Computed values

- demicheleite-(Cl) (BiSCl), under biaxial strain of +1.5% in the (001) plane: PBE+D3(BJ) static dielectric constant 38.6
- 3C-SiC in F-43m, +1% biaxial strain in the (001) plane: PBEsol static dielectric constant 10.5; vs experiment: unstrained SiC (F-43m): static permittivity = 9.72
- 2H-CuYO₂ in P6₃/mmc, #194: PBE static dielectric constant 11.3
- ZnMgO₂ in Cmmm, #65, starting from Cmmm polymorph 1: LDA static dielectric constant 6.8
- cubic Li3Bi in Fm-3m: PBE (remark: doubtful) static dielectric constant 27.7
- Zn2SSe in P-4m2, -0.8% biaxial strain in the (001) plane: PBEsol static dielectric constant 9.6
- Na₃ClI₂ in P-3m1, #164: PBE static dielectric constant 8.3
- ThO₂ in Fm-3m, #225, under biaxial strain of +2% in the (001) plane: r²SCAN static dielectric constant 23.3; vs experiment: unstrained ThO2 (Fm-3m): static permittivity = 18.9 (298 K)
- GeSi₂N₄ in Imma, #74, applied [010]–[001] shear of +2.25%: PBEsol static dielectric constant 14.1
- Zn₃MgO₄ in Amm2, #38, -2% [010] uniaxial strain: PBE (remark: doubtful) static dielectric constant 8.6
- wurtzite AlSb: PBE (remark: doubtful) static dielectric constant 13.0; vs experiment: AlSb (F-43m): static permittivity = 12.04
- SiO₂ in I4₁/amd, #141: PBE static dielectric constant 9.5; vs experiment: SiO2 (amorphous, vitreous silica): static permittivity = 4
- Al₂S₃ in R-3c, #167, +3% equibiaxial strain in (0001), other strain components zero: PBE static dielectric constant 18.7
- α-CsCl in Pm-3m: PBE static dielectric constant 10.1; vs experiment: static permittivity = 7.03 (CsCl structure, 350 K)
- LaYO3 in P3m1: PBE static dielectric constant 24.3; vs experiment: LaYO3 (Pnma): static permittivity = 29 (film, La2O3 and Y2O3 combined 1:1)
- SrSe in Fm-3m: LDA static dielectric constant 11.3; vs experiment: static permittivity = 8.5
- GeSiO₄ in Cmmm, #65, applied [010]–[100] shear of +1.5%: PBE static dielectric constant 13.4
- LiNaBr₂ in P4/mmm, #123: PBEsol static dielectric constant 38.0
- hexagonal CdS: PBE (remark: doubtful) static dielectric constant 10.1; vs experiment: static permittivity = 9.3
- rutile GeO₂ in P4₂/mnm, #136, input structure in space group 58, Pnnm: PBE (remark: doubtful) static dielectric constant 15.3; vs experiment: static permittivity = 14.5 (single crystal, in the basal plane, infrared reflectance)
- AlScN₂ in P3m1, #156, ε = +3.6% along [11-20], all other strain components zero: PBE static dielectric constant 12.6
- Mg₃SeTe₂ in Imm2, #44, ε = +3% along [100], all other strain components zero: PBEsol static dielectric constant 8.1
- rock-salt LiF, -0.8% [001] uniaxial strain: PBEsol static dielectric constant 9.2; vs experiment: unstrained LiF (cubic, Fm-3m): static permittivity = 9
- AlScZnO₄ in Imma, #74: PBEsol static dielectric constant 13.0